Simulation summary

crystal, space group, method, remark, volume [Å³/atom], experiment
Y₄Ba₂Se₅S, C2/m, SevenNet-l3i5 (machine-learned potential), -, 27.1, -
Al₂NP, R3m, r²SCAN, -, 15.0, -
D019 Ir₃Mo, -, PBEsol, -, 14.2, volume = 14.29 Å³/atom (diffraction)
Cu2ZnGeTe4, I-4, PET-MAD-S 1.6 (machine-learned potential), -, 27.3, -
Hg₈SeS₃Te₄, C2, r²SCAN, -, 31.0, -
NiLaO₃, C2/c, SevenNet-0 (machine-learned potential), doubtful, 11.7, NiLaO3 (R-3c): volume = 11.30 Å³/atom (diffraction)
Am₂AsP, P4/mmm, PBEsol, -, 23.5, -
Sn2GeSSe5, Cm, rev-vdW-DF2, -, 24.8, -
GaCo₂Y₂, C2/c, r²SCAN, -, 18.3, -
NiBaGe₂, P2₁/m, HSEsol, -, 20.8, -
ZnNi₃CoTi₃, Cm, PBEsol, -, 12.6, -
InCu₂BaSe₂S₂, Fmm2, r²SCAN, -, 23.9, -
PdIr₈, I4/mmm, PET-MAD-S 1.6 (machine-learned potential), -, 14.3, -
Cu₃Rh₂CoZr₃Si₆, F222, MACE-MPA-0 (machine-learned potential), -, 14.5, -
BiIn₂Zr₁₂Sb, Fm-3, PET-OMAD-S (machine-learned potential), -, 21.7, -
VB, P2₁/m, PBEsol, doubtful: it relaxed to a cell whose proportions differ from the given one's by over 8%, 8.9, "VB (Cmcm): volume = 9.16 Å³/atom (295 K, diffraction)"
PoBiBr, P3m1, rVV10, -, 36.5, -
Bi₂La₂O₄IBr₃, I4mm, HSE06+D3, -, 23.3, -
Ni₃Fe₂Mn, C2/m, MACE-MPA-0 (machine-learned potential), -, 11.4, -
MoTi₂HfC₂N₂, C2, r²SCAN, -, 10.5, -
Heusler AlPd₂Hf, -, PET-OMAD-S (machine-learned potential), -, 16.0, -
Ta2Al, I4/mcm, PET-MAD-S 1.6 (machine-learned potential), -, 17.0, -
WSiO4, I41md, PET-OMAD-S (machine-learned potential), -, 9.5, -
ZnCuRhHf, F-43m, MACE-MPA-0 (machine-learned potential), -, 15.3, -
Ni₃IrGeSi₃, R3, PBEsol, -, 12.1, -
KN₃, R-3m, r²SCAN, -, 20.3, KN3 (I4/mcm): volume = 16.62 Å³/atom (diffraction)
WMo₂TaSe₈, Pmm2, r2SCAN+D3(BJ), -, 20.8, -
CsLaSTe, R3m, PET-OMAD-S (machine-learned potential), -, 36.0, -
La2ZnSi, P21/m, PBEsol, -, 25.4, -
Ba2SrAlO, P4/mmm, PBEsol, -, 29.7, -
CuNi₂Ti, Pmmn, PBEsol, -, 11.7, -
Au₂Pd, R-3m, EAM (force field), -, 16.3, -